Simulation summary

evGW0@PBEsol predicts that GeSi5 [Imm2, no. 44] has a computed min. direct gap of 1.556 eV.

WC gives herzenbergite (SnS) (-1.5% biaxial strain in the (001) plane) a computed min. direct gap of 1.063 eV. Experimentally, unstrained SnS (orthorhombic layered Pmcn, Pnma) has a smallest direct gap of 1.29 eV (300 K, polarised photoluminescence).

DFT-PBEsol predicts that Li2LaAlO4 [I-42m] has a computed min. direct gap of 4.886 eV.

GW (G0W0@PBE) gives AlVO4 [F-43m] a computed min. direct gap of 6.773 eV.

DFT-r2SCAN gives RbO3Cl [R3m, no. 160] a computed min. direct gap of 5.734 eV.

DFT-HSE06 predicts that GaBP2 [P3m1, no. 156] (+2% uniaxial strain along [1-100]) has a computed min. direct gap of 1.603 eV.

HSEsol gives In2AlN3 (indium aluminum nitride) [P-3m1, no. 164] (+1.6% biaxial strain in the (0001) plane) a computed min. direct gap of 2.108 eV.

v2-sregTM predicts that Heusler TiRu2Sn (remark: doubtful: the gap is so narrow that the bands may be crossed or inverted) has a computed min. direct gap of 0.209 eV.

DFT-HSE06 gives AgIn3P2Se2 [P-4m2] a computed min. direct gap of 0.983 eV.

DFT-HSE06 gives N2H8AtCl [F-43m, no. 216] (at 1.5 GPa) a computed min. direct gap of 4.925 eV.

TPSSh gives GaAlAsSb [P3m1, no. 156] (at 6 GPa) a computed min. direct gap of 1.150 eV.

rMS-RPBEl predicts that MgPb2Se3 [P-3m1] has a computed min. direct gap of 0.774 eV.

GW (G0W0@PBEsol) predicts that delta-GaSe [P63mc] (+2% uniaxial strain along [11-20]) has a computed min. direct gap of 1.673 eV. Experiment gives GaSe (P63mc) a band gap of 2.3 eV (film, 3 layers, 77 K, scanning tunnelling spectroscopy).

DFT-HSE06 gives ZnS (zinc sulfide) [P6_3mc, no. 186] (-0.5% uniaxial strain along [1-100]) a computed min. direct gap of 3.275 eV, an elastic strain energy of 0.151 meV per atom and a σ (uniaxial, tension positive) of -0.490 GPa. Experimentally, unstrained ZnS (zincblende, F-43m) has a band gap of 3.68 eV (300 K).

DFT-PBEsol gives CsRbK2Au2Sb2 [Pm, no. 6] (-0.5% biaxial strain in the (001) plane) a computed min. direct gap of 1.035 eV.

DFT (LDA) gives wurtz-kesterite Ag2ZnSiS4 a computed min. direct gap of 1.622 eV. Experiment gives it a band gap of 3.28 eV (monoclinic, direct).

DFT-HSE06 predicts that Sr4Au2AsP [P2/m, no. 10] (on the lattice of Ba4Au2AsP) has a computed min. direct gap of 1.246 eV.

DFT-HSE06 predicts that Na2CdZn3AlGaS8 [P1, no. 1] has a computed min. direct gap of 3.411 eV.

evGW0@PBEsol gives perovskite KZnF3 a computed min. direct gap of 9.890 eV.

DFT-r2SCAN predicts that SiSe2 [P6_3mc, no. 186] has a computed min. direct gap of 1.193 eV.

HSEsol predicts that Hf2N2Se [P-3m1, no. 164] has a computed min. direct gap of 2.741 eV.

DFT-r2SCAN gives LaAlF6 (lanthanum aluminum fluoride) [R-3, no. 148] a computed min. direct gap of 7.237 eV.

WC gives Ag2AlBO4 [I-4, no. 82] a computed min. direct gap of 1.170 eV.

DD-r2SCANH gives La2ZnPtO6 (lanthanum zinc platinum oxide) [R-3, no. 148] a computed min. direct gap of 3.884 eV.